Within DFT-PBEsol, the (11-20) surface of ZnGaPS [R3m] (3.8 Å film) is found to have a surface energy of 0.56 J/m2. Within DFT-PBEsol, a neutral Se vacancy in Be4TeSe3 [P-43m] (32-atom cell, from the pure elements) is found to have an energy of formation of 4.81 eV. As2Ga5P2Sb [Cm] was studied in DFT-PBEsol, where its direction-averaged hole mass mh (harmonic mean) equals 0.103 m_e. Within HSE06@PBE, the (100) surface of InGaAlN3 [P21] (4.9 Å film) is found to have a computed Eg (direct) of 1.935 eV. Within CHGNet 0.3.0 (machine-learned potential), the (001) surface of Co [Fm-3m] (19.0 Å film) is found to have a surface energy of 1.61 J/m2. Measurements on Co (Fm-3m) find a mean surface energy of 2.282 J/m² (high temperature, near melting point). Within DFT-PBE, the (001) surface of rock-salt VC [Fm-3m] (18.8 Å film) is found to have an average nearest-neighbour interatomic distance of 2.037 angstrom, a film thickness measured between the outermost atomic centers of 16.75 angstrom and a minimum distance between any two atoms of 1.934 angstrom. Within DFT-PBE, substitutional Ge on the Al site (Ge_Al) in A15 AlMo3 [Pm-3n] (1 of 8 replaced) is found to have a substitution energy E_sub of 0.23 eV. Mo2O11Ta2 [R-3m] was studied in MACE-MPA-0+D3(BJ) (machine-learned potential), where its volume equals 16.8 Å3/atom. A (11-20) surface slab of YB2 (yttrium diboride) (approximately 12 Å thick) was studied in DFT (r2SCAN), where its density of states N(E) averaged over approximately EF ± 0.2 eV equals 0.346 states/eV per atom. The neutral N vacancy (V_N) (next to 4 Hf, 1 Nb and 1 Zr) in Hf2N4NbZr [Cmmm] (32-atom simulation cell) was studied in DFT (r2SCAN), where its density of states N(E) averaged over approximately EF ± 0.4 eV equals 0.330 states/eV per atom. Within DFT-PBE, substitutional N on the H site (N_H) in H4Li4Rh [I4/m] (1 of 16 replaced) (remark: doubtful: it includes the strain energy of another functional's geometry) is found to have a substitution energy E_sub of 0.03 eV. Within HSE06@PBE, the (100) face of HfS4Zr [I-4m2] (10.1 Å thick) is found to have a computed band gap of 2.00 eV. Within PBE0, BiSbSe3 [R3m] is found to have a computed largest eigenvalue gap in the neighborhood of the Fermi level of 1.172 eV and a computed HOMO-LUMO gap of 1.172 eV. The (010) face of Ta2O5 (tantalum pentoxide) [Pmmn] (19.5 Å thick) was studied in HSE06@PBE, where its computed Eg (direct) equals 3.925 eV. Experiment gives bulk Ta2O5 (Amm2) a band gap of 4.0 eV (powder, diffuse reflectance). Within DFT-PBE, substitutional Sb on the Te site (Sb_Te) (next to 5 Mn and 1 Ni) in Mn3NiTe4 [P2/m] (Sb doping level: 6.25%) is found to have an a-axis length of 5.721 angstrom, a unit cell dimension b of 4.106 angstrom, a lattice parameter c of 7.253 angstrom, an average distance from the dopant site to its 6 nearest neighbors of 2.760 angstrom and a relative change in volume per atom of -0.655 %. Within rev-vdW-DF2, the (001) surface of scheelite-type PbWO4 [I41/a] (14.9 Å film) is found to have an electron affinity (EA) of 4.26 eV. Within DFT-PBE, AlAs3Ga2 [I-4m2] is found to have a second-order elastic constant C44 of 51.05 GPa, a Poisson's ratio (Voigt–Reuss–Hill average) of 0.236, a longitudinal wave velocity of the polycrystalline aggregate of 5.057 km/s, a transverse sound velocity vt of the polycrystalline aggregate of 2.973 km/s and a Debye temperature (elastic) of 341.8 K. Within DFT-PBE, Cu2In2SSeTe2 [P1] is found to have a volume of 27.1 Å3/atom. The (100) face of AlAs2Ga [Pmn21] (8.0 Å thick) was studied in DFT (r2SCAN), where its average nearest-neighbour interatomic distance equals 2.432 angstrom, its film thickness measured between the outermost atomic centers equals 6.505 angstrom and its minimum distance between any two atoms equals 2.418 angstrom. Within DFT-PBE, AgAl [R-3m] is found to have a volume of 17.0 Å3/atom. As measured, it has a volume of 17.18 Å³/atom (diffraction). A sheet of HfSTe was studied in RPBE, where its workfunction equals 4.54 eV. Substitutional vanadium on the Hf site in AlB2-type hafnium diboride [P6/mmm] (1 of 8 replaced) was studied in DFT-PBEsol, where its substitution energy E_sub equals 1.59 eV. Within optB88-vdW, the (001) surface of Fe2CoPd [Cmcm] (8.1 Å film) is found to have a density of states N(E) averaged over approximately EF ± 0.2 eV of 0.880 states/eV per atom, a spin polarisation in the vicinity of the Fermi level of -64.41 % and a largest local spin magnetic moment μ_spin of 3.040 μ_B. InLuO3 [C2/m] was studied in DFT-PBE, where its a-axis length equals 12.15 angstrom, its unit cell dimension b equals 3.339 angstrom, its lattice parameter c equals 7.131 angstrom, its volumetric mass density equals 8.069 g cm⁻³, its average nearest-neighbour interatomic distance equals 2.132 angstrom and its conventional unit-cell parameter β equals 106.1 degrees. In experiments on InLuO3 (P63cm), the density is 8.3 g/cm³.